Simulation summary

Calculations on VS2 (space group R-3m) (on the lattice of TaS2) with DFT-HSE06 (remark: doubtful) yield a computed VBM–CBM gap of 0.28 eV. With r2SCAN+rVV10, we obtain for Ga₄Te₂SeS (space group R3m) an orientationally averaged effective hole mass (harmonic average) of 0.307 m_e. With DFT-PBEsol, we obtain for K2SrCd2S4 (space group C2/m) a GH of 12.33 GPa, a polycrystalline Young's modulus (Hill) of 31.89 GPa, a Poisson's ratio (Voigt–Reuss–Hill average) of 0.293, a polycrystalline longitudinal sound velocity of 3.429 km/s and an aggregate shear-wave velocity VS of 1.855 km/s. With DFT-HSE06, we obtain for arsenopyrite iron arsenide sulfide (at 4.5 gigapascals) a computed VBM–CBM gap of 1.48 eV. In experiments on FeAsS (P21/c) at ambient pressure, the band gap is 0.78 eV. Calculations on Rb₂MgSiO₄ (space group I-42m) with DFT-PBEsol yield a softest optical mode frequency at q = 0 (negative if unstable) of -51.01 cm^-1, a one-third of the trace of the high-frequency dielectric tensor of 2.953, a mean long-wavelength refractive index of 1.718 and a birefringence (ne − no) of 0.048. Calculations on Ca2SnTe3 (space group Immm) (+2% uniaxial strain along [010]) with HISS+SOC yield a computed VBM–CBM gap of 1.56 eV. With DFT-PBEsol, we obtain for Al₂HfO₅ (space group Cmcm) a highest zone-center phonon frequency of the computed cell of 855.4 cm^-1. With rMS-RPBEl, we obtain for ScInBiO₂ (space group I4mm) a volume per atom of 18.8 Å3/atom. With DFT-HSE06, we obtain for Cu3Au-type MnNi₃ (+1% strain applied along the [110] axis) a volume per atom of 11.6 Å3/atom. In experiments on unstrained MnNi3 (Pm-3m), the volume is 11.60 Å³/atom (diffraction). With DFT-HSE06, we obtain for Pd₂Ag₂Al (space group I4/mmm) (+1.5% shear, axes [100] and [001]) a density of states N(E) averaged over approximately EF ± 0.2 eV of 0.215 states/eV per atom, an E_strained − E_unstrained of 0.623 meV atom⁻¹ and a shear stress of 0.857 GPa. With MS-B86bl, we obtain for Zr2CuAl (space group Pmmm) a volume per atom of 18.1 Å3/atom. Calculations on CsTlSiCl₅Br (space group Imm2) with DFT-r2SCAN yield a computed direct band gap of 3.217 eV. Calculations on LaTlS2 (space group R3m) with PET-OMAD-S (machine-learned potential) yield a softest optical mode frequency at q = 0 (negative if unstable) of 44.69 cm^-1. With PET-OMAD-S (machine-learned potential), we obtain for In₃P₂As (space group Pmn2₁) a GH of 29.48 GPa, a polycrystalline Young's modulus (Hill) of 76.23 GPa, a Poisson's ratio (Voigt–Reuss–Hill average) of 0.293, a hardness (Vickers, empirical estimate) of 4.452 GPa, a polycrystalline longitudinal sound velocity of 4.457 km/s and an aggregate shear-wave velocity VS of 2.413 km/s. Calculations on MgRh2In (space group Fm-3m) with PET-OMAD-S (machine-learned potential) yield a volume per atom of 15.4 Å3/atom. With SevenNet-l3i5 (machine-learned potential), we obtain for MoCoAl₂ (space group P4/mmm) (remark: not the ground state; doubtful: it relaxed to a cell whose proportions differ from the given one's by over 8%) an elastic stiffness c44 of 106.3 GPa, a Poisson's ratio (Voigt–Reuss–Hill average) of 0.364, a polycrystalline longitudinal sound velocity of 6.034 km/s, an aggregate shear-wave velocity VS of 2.791 km/s and a θD from the mean sound velocity of 391.3 K. Calculations on SnZrGe₂O₇ (space group C2) with DFT-PBEsol yield a ΔHf of -2.08 eV/atom. Calculations on TiV₂Mo (space group Fm-3m) with DFT-r2SCAN yield a cell parameter a of 6.159 Å, a ρ of 6.984 g/cc and a mean nearest-neighbour (NN) spacing of 2.667 Å. Calculations on InAlBi2 (space group R3m) with DFT-r2SCAN yield a ρ of 6.572 g/cc, a mean nearest-neighbour (NN) spacing of 2.812 Å, a cell parameter a of 4.639 Å, a cell length c of 45.54 Å and a mean Bi-site bond distance (CN = 4) of 2.844 Å. Calculations on MnRh2Al3 (space group P4/mmm) with r2SCAN+SOC yield a net magnetic moment μ of 0.44 μ_B/atom. Calculations on Hf2Zr2Co4ZnCd (space group C2) with DFT-r2SCAN yield a density of states N(E) averaged over approximately EF ± 0.4 eV of 0.818 states/eV per atom, a highest zone-center phonon frequency of the computed cell of 248.8 cm^-1 and an energy of mixing ΔE_mix (reference states: HfZrCo₂Zn and HfZrCo₂Cd, both in space group Imm2) of 1.221 meV atom⁻¹. With mBEEF, we obtain for Ba₂Zn₂SiPb (space group P-6m2) a volume per atom of 30.6 Å3/atom. With DFT-PBEsol, we obtain for TiMoPtAl₅ (space group Pmm2) a ΔHf of -0.49 eV/atom. Calculations on α-As2Te3 (space group C2/m) (+1% biaxial strain in the (001) plane) with rVV10 yield a softest optical mode frequency at q = 0 (negative if unstable) of 38.89 cm^-1. Calculations on delafossite LuAgO₂ with DFT-r2SCAN yield a volume per atom of 15.6 Å3/atom. Calculations on rocksalt hafnium(III) nitride (+2.4% strain applied along the [111] axis) with PBEsol+SOC yield a computed VBM–CBM gap of 0.00 eV. Experimentally, unstrained HfN (Fm-3m) has a band gap of 0 eV (a metal, no gap). With DFT (LDA), we obtain for IrNi (space group Pm-3m) (using the IrAl cell parameters) a computed VBM–CBM gap of 0.00 eV. With rSCAN, we obtain for cubic dimagnesium silicide (under biaxial strain of +1.5% in the (110) plane) an E_strained − E_unstrained of 4.041 meV atom⁻¹ and an average in-plane stress (tensile positive) of 1.997 GPa. Calculations on cubic CaSiO3 perovskite (space group Pm-3m) with DFT-HSE06 (remark: without LO-TO splitting) yield a highest optical phonon frequency at Γ of 741 cm^-1. Calculations on K₂MgGeSe₄ (space group I-42m) with SevenNet-0 (machine-learned potential) yield a volume per atom of 28.4 Å3/atom. With MACE-MPA-0 (machine-learned potential), we obtain for Sr₂PtZn₃ (space group R-3m) a ΔHf of -0.38 eV/atom. Calculations on Nb₃Rh (space group Pm-3n) (+1% strain applied along the [110] axis) with optB88-vdW yield a volume per atom of 17.2 Å3/atom. Experimentally, unstrained Nb3Rh (Pm-3n) has a volume of 16.73 Å³/atom (diffraction).